rubidium cadmium indium bromide (RbCdInBr$_6$) (P312) / PBEsol / static permittivity 7.4
rubidium vanadium chloride (RbVCl$_6$) (F$\bar{4}$3m) / PBEsol (remark: doubtful) / static permittivity 8.0
CdMg$_4$SSe$_4$ (I$\bar{4}$m2) / r2SCAN / static permittivity 7.2
magnesium zinc sulfide (Mg$_3$Zn$_2$S$_5$) (I$\bar{4}$m2) / PBEsol / static permittivity 7.6
CaB2HfO6 (R-3c) / PBEsol / static permittivity 11.2
lanthanum lutetium oxide (LaLu$_3$O$_6$) (Pmn2$_1$), +2% biaxial strain in the (100) plane / r2SCAN / static permittivity 27.6
SbInSe3 (P21/m) / PBEsol (remark: doubtful) / static permittivity 54.8
4H-ZnS (P63mc), +2.25% shear strain between [1-100] and [11-20] / PBEsol / static permittivity 8.9; vs experimental value: unstrained ZnS (F-43m): static permittivity 8.9 (300 K, oscillator fit to infrared reflectivity)
PoAlGaS$_4$ (I$\bar{4}$) / PBEsol / static permittivity 12.9
beta-Y$_2$Si$_2$O$_7$ / r2SCAN / static permittivity 8.7
lithium aluminum iodide (LiAlI$_4$) (I$\bar{4}$) / r2SCAN / static permittivity 4.5
CsNbO3 (P4mm) / r2SCAN / static permittivity 31.6